* ScCr3As3 [#156]: r2SCAN+rVV10 atomic volume 17.1 Å³ per atom
* Mn2Sc2S5 [#82]: r2SCAN+rVV10 atomic volume 20.9 Å³ per atom
* BiMoSbSe5 [P-1]: r2SCAN+rVV10 atomic volume 25.6 Å³ per atom
* Mo4CH2 [#55]: GGA-PBEsol atomic volume 10.1 Å³ per atom
* Ba3Sn3Bi4 [Pm]: r2SCAN meta-GGA atomic volume 39.9 Å³ per atom
* Sc4In2O9 [P-3c1]: r2SCAN meta-GGA atomic volume 12.1 Å³ per atom
* Au2SiTe3 [#2], no spin: r2SCAN+rVV10 atomic volume 27.5 Å³ per atom
* Cd3TeO6 [R-3]: r2SCAN+rVV10 atomic volume 13.0 Å³ per atom
* magnesium orthosilicate [#139]: r2SCAN meta-GGA atomic volume 9.1 Å³ per atom [measured: Mg2SiO4 (Pnma): volume = 10.37 Å³/atom (diffraction)]
* AgScMoO5 [#62]: r2SCAN meta-GGA atomic volume 14.9 Å³ per atom
* In3Te4Br [Pna21]: r2SCAN+rVV10 atomic volume 36.3 Å³ per atom
* Hg2ZnO3 [#7]: r2SCAN+rVV10 atomic volume 14.5 Å³ per atom
* CoAgAs [#189]: r2SCAN+rVV10 atomic volume 14.7 Å³ per atom
* Cs3MgInSn3 [#6]: r2SCAN meta-GGA atomic volume 46.7 Å³ per atom
* K2VO(SeO4)2 [#9]: r2SCAN meta-GGA atomic volume 14.0 Å³ per atom
* BeNiHfS4 [P3m1]: r2SCAN+rVV10 atomic volume 17.6 Å³ per atom
* LaRu2 [#194]: r2SCAN meta-GGA atomic volume 18.8 Å³ per atom [measured: LaRu2 (Fd-3m): volume = 19.05 Å³/atom (diffraction)]
* Sr2B [I4/mmm]: r2SCAN meta-GGA atomic volume 38.4 Å³ per atom
* ZrSn2O6 [#14]: r2SCAN+rVV10 atomic volume 12.1 Å³ per atom
* Co2FeRuS5 [C2/m]: r2SCAN+rVV10 atomic volume 14.9 Å³ per atom
* Au2SbSe3 [#164]: r2SCAN+rVV10 atomic volume 21.5 Å³ per atom
* RuNF2 [C2/m]: r2SCAN+rVV10 atomic volume 11.3 Å³ per atom
* Sn3Se7 [C2/m]: r2SCAN+rVV10 atomic volume 27.0 Å³ per atom
* Ga2SeO5 [#71]: r2SCAN+rVV10 atomic volume 11.2 Å³ per atom